PET-OMat-S (machine-learned potential) gives Co₂TaSi₂ (I4/mmm) a GH of 92.97 GPa, a Young's modulus E in the Hill approximation of 242.4 GPa, a c11 of 303.5 GPa, a c12 of 159.8 GPa, a c13 of 147.2 GPa and a c33 of 339.7 GPa. optB88-vdW predicts that CdHfNbC (P2/m) (remark: doubtful: it includes the strain energy of another functional's geometry) has an enthalpy of formation of -0.51 eV per atom. GGA-PBEsol gives AgMnSnSe₄ (Imma) an incompressibility of 59 GPa. In experiments on unstrained Hf3S5Se (alloy, P-3m1), the band gap is 1.73 eV (300 K, optical absorption edge). rev-vdW-DF2 predicts that Hf3S5Se (Cm) (+0.75% shear strain between [010] and [100]) has a calculated energy band gap of 0.78 eV.